TiVSTe3 (P3m1, #156), cell parameters taken from TiTaSTe3 | r2SCAN+rVV10 | net magnetic moment: 0.24 μB per atom
Pb3CdSe4 (R-3m, #166) | PBEsol | elastic Debye temperature: 190.7 K
RaVF6 (R-3m) | HSE06 | net magnetic moment: 0.12 μB per atom
CaB2O3F2 (P31m, #157) | r2SCAN (remark: doubtful: two programs disagree under PBEsol) | shear modulus (Hill average): 55.82 GPa | Young's modulus (Hill average): 139.1 GPa | Poisson's ratio (Hill average): 0.246
n-butane (C4H10), at p = 1 GPa | HISS (remark: doubtful) | hole mass (harmonic mean over directions): 3.330 m_e
SnSbSe (Pnna, #52) | LDA | calculated smallest direct gap: 0.853 eV
TaRh3Co3Al (Amm2, #38) | TPSS | density of states within about 0.2 eV of the Fermi level: 0.872 states/eV per atom
Mg3Y2O6 (R3m) | MACE-MPA-0 (machine-learned potential) (remark: without LO-TO splitting) | highest zone-center phonon frequency: 620 cm⁻¹
BaCu2P2 (I4/mmm, #139), under biaxial strain of +3.6% in the (100) plane | PET-OMat-S (machine-learned potential) | energy relative to the unstrained cell: 18.97 meV/atom | mean in-plane stress, positive in tension: 4.320 GPa
ZnMgAsO4F (C2/c) | SevenNet-0 (machine-learned potential) | formation energy: -1.90 eV per atom
SrLaPSe (R3m, #160) | r2SCAN | calculated band gap: 1.33 eV
MgYCu4 (F-43m, #216) | LDA | formation energy: -0.25 eV per atom
Hf2VSe4Te2 (C2/m) | r2SCAN+D3(BJ) | formation energy: -1.05 eV per atom
CaCoGe (Pnma, #62), at p = 6 GPa | rMS-RPBEl | density of states within about 0.4 eV of the Fermi level: 0.709 states/eV per atom | enthalpy relative to the P4/nmm structure: 80.06 meV/atom
Sr2HfPtO6 (Fm-3m), at 5 GPa | r2SCAN | median energy of the optical transitions: 7.715 eV
ordered Ga0.25Al0.75N (R3m, #160) | PBEsol | calculated band gap: 2.88 eV [measured: Ga0.25Al0.75N (alloy, wurtzite, P63mc): band gap = 5.25 eV (film, 300 K, deep-UV photoluminescence)]
AsSeI (P-1, #2), cell parameters taken from AsSI | AK13 | mean electron effective mass: 0.50 electron masses
Fe3Co2Ni7 (C2) | mBEEF | calculated band gap: 0.00 eV
MgTl2HfTe4 (P4/nbm, #125) | r2SCAN50 | calculated band gap: 3.57 eV
Ti2Fe2Ir2SnAl (P-4m2, #115), uniaxial strain ε = -1% along [110] | SCAN+rVV10 | calculated band gap: 0.00 eV
Ba3Nb2TiO9 (P-3m1, #164), at p = 5 GPa | HSE06 | density of states within about 0.4 eV of the Fermi level: 0.199 states/eV per atom
Mg5Sn3 (P4/mmm, #123) | PET-OMat-S (machine-learned potential) | formation energy: -0.09 eV per atom
B2S2O9 (C2, #5), at p = 1.5 GPa | rev-vdW-DF2 | calculated smallest direct gap: 6.982 eV
Au8In3Sn (R3m, #160) | LDA | volume: 19.4 Å³ per atom
Ti2Ru (P-3m1, #164) | PBEsol | density of states within about 0.2 eV of the Fermi level: 1.042 states/eV per atom | spin polarisation near the Fermi level: -2.25 % | largest spin moment on one atom: 0.743 μB
Ruddlesden–Popper Sr3V2O7 | LDA | net magnetic moment: 0.00 μB per atom
CaCdTi4O8 (Amm2, #38) | BEEF-vdW (remark: doubtful: it includes the strain energy of another functional's geometry) | formation energy: -2.67 eV per atom
rutile stannic oxide (P42/mnm, #136), under biaxial strain of -2.25% in the (100) plane | GLLB-SC | calculated band gap: 3.56 eV [measured: unstrained SnO2 (rutile, P42/mnm): band gap = 3.7 eV]
HfZr2PtS8 (P2/m, #10) | r2SCAN+D3(BJ) | volume: 21.4 Å³ per atom
TaNb2W4Ti (R-3m, #166) | GAM | formation energy: 0.01 eV per atom
Ba4BiTe2Br (I4/mmm, #139) | PBEsol | shear modulus (Hill average): 16.02 GPa | Young's modulus (Hill average): 40.43 GPa | elastic constant C11: 74.05 GPa | elastic constant C12: 7.50 GPa | elastic constant C13: 7.56 GPa
lanthanum orthoferrite (LaFeO3) (Imma, #74) | optB88-vdW+U+SOC | net magnetic moment: 1.00 μB per atom [measured: LaFeO3 (orthorhombic perovskite, Pnma): saturation moment per atom = 0.0088 μB (single crystal, in a saturating field, weak ferromagnetic moment of canted antiferromagnet)]